Simulation summary

[r2SCAN] triclinic Ga₂₄ReB₇N₃₂ (P1, #1): V/N = 10.3 A^3/atom
[r2SCAN] tetragonal strontium lanthanum vanadium oxide Sr₃LaV₃O₁₀ (P4/mmm, #123): V/N = 12.2 A^3/atom
[HSEsol] tetragonal rubidium calcium cadmium iodide Rb₂₄CaCd₇I₄₀ (I-4m2, #119): V/N = 43.7 A^3/atom
[r2SCAN] luzonite Ga₃AlAs₄ (P-43m, #215): V/N = 22.8 A^3/atom
[HSE06] rhombohedral gallium aluminum oxide GaAlO₃ (R32, #155): V/N = 9.0 A^3/atom
[r2SCAN] scheelite ScVO₄: V/N = 10.4 A^3/atom; vs measured: ScVO4 (I41/amd): volume 11.72 Å³/atom (diffraction)
[r²SCAN+rVV10] AgCu2GeTe4 (I-42m): V/N = 27.2 A^3/atom
[HSE06+D3] Ag3InAl2Se6 (I-4): V/N = 24.7 A^3/atom